The (010) surface of orthorhombic MgCdHgS3 (Imm2, No. 44) (film thickness 4.1 Å) was studied in HSE, where its calculated Eg^dir equals 2.837 eV.
Within HSE06+D3(BJ), an ultrathin sheet of triclinic ordered ReS0.5Se0.5Te (P-1, No. 2) (number of layers: 2) is found to have a calculated Eg^dir of 1.610 eV and a directionally averaged hole effective mass (harmonic mean) of 1.770 m_0.
The (101) surface of tetragonal ScCuOS (P4/nmm, No. 129) (film thickness 16.5 Å) was studied in HISS, where its calculated Eg^dir equals 3.124 eV.
Within HSEsol, the (100) surface of monoclinic SrGeV2O8 (C2/m, No. 12) (film thickness 12.6 Å) is found to have a calculated Eg^dir of 2.594 eV.
Within HSE, the (001) surface of monoclinic NaAsS2 (C2/c, No. 15) (film thickness 11.0 Å) is found to have a calculated Eg^dir of 1.956 eV. When bulk NaAsS2 (P21/c) is measured, the band gap is 2.23 eV.
Within r2SCAN+rVV10, Ca2SnO4 (Pbam) is found to have a calculated Eg^dir of 3.511 eV. Experiment gives Ca2SnO4 (Pbam) a band gap of 5.05 eV.
An ultrathin sheet of triclinic NbSe2Cl2 (P-1, No. 2) (number of layers: 2) was studied in HSE06+D3, where its calculated Eg^dir equals 2.078 eV.
Within SCAN+rVV10, the (100) surface of orthorhombic K2PdS2 (Immm, No. 71) (film thickness 7.2 Å) is found to have a calculated Eg^dir of 0.951 eV.
The (010) surface of BaAu2SnS4 (I222) (7.7 Å film) was studied in GGA-PBEsol, where its calculated Eg^dir equals 1.884 eV.
Within HSE, an ultrathin sheet of monoclinic CoSBr (C2/m, No. 12) (number of layers: 2) is found to have a calculated Eg^dir of 2.258 eV.
tetragonal magnesium germanium nitride (I-42d, No. 122) was studied in rMS-RPBEl, where its calculated Eg^dir equals 2.939 eV. Experiment gives MgGeN2 (Pna21) a band gap of 4.28 eV (film, optical transmittance).
Within HSE, the (100) surface of orthorhombic ordered In0.2Ga0.8Sb (Imm2, No. 44) (film thickness 8.8 Å) is found to have a calculated Eg^dir of 1.200 eV.